- ZnTe [F-43m]: GGA-PBEsol volume 27.9 Å³/atom; vs experiment: volume 28.08 Å³/atom (diffraction)
- SeTeZn$_{2}$ [No. 115], 6 GPa: DFT-LDA volume 22.6 Å³/atom
- MoTa [No. 123], 3/3 SL: MACE-MPA-0 (machine-learned potential) volume 17.0 Å³/atom
- CuAlO2 [R-3m]: GGA-PBEsol volume 9.2 Å³/atom; vs experiment: volume 10.04 Å³/atom (diffraction)
- GaInN$_{2}$ [No. 156]: PET-OMat-S (machine-learned potential) volume 13.9 Å³/atom
- rock-salt AgBr [Fm-3m]: optB88-vdW volume 25.0 Å³/atom; vs experiment: volume 24.04 Å³/atom (diffraction)
- AlRu$_{2}$Ti$_{3}$ [No. 123]: PET-OMat-S (machine-learned potential) volume 15.1 Å³/atom
- antifluorite rubidium(I) oxide: GGA-PBEsol volume 24.9 Å³/atom; vs experiment: volume 25.52 Å³/atom (diffraction)